Na2Zn3(SeO3)4 (C2/c): theory against experiment

Volume. Calculations give 13.85 Å³/atom with r²SCAN+D4, 14.21 Å³/atom with DFT (PBEsol), 14.01 Å³/atom with HSEsol, 15.5 Å³/atom with BEEF-vdW, 14.28 Å³/atom with MS2, 14.91 Å³/atom with AM05, 15.42 Å³/atom with vdW-DF2, 15.33 Å³/atom with DFT (PBE), 14.75 Å³/atom with PBE0, 14.8 Å³/atom with HSE06 hybrid DFT, 14.2 Å³/atom with optB86b-vdW, 14.2 Å³/atom with r2SCAN meta-GGA, 16.51 Å³/atom with revPBE and 13.19 Å³/atom with DFT-LDA. Experiment gives 14.16 Å³/atom (293 K, diffraction).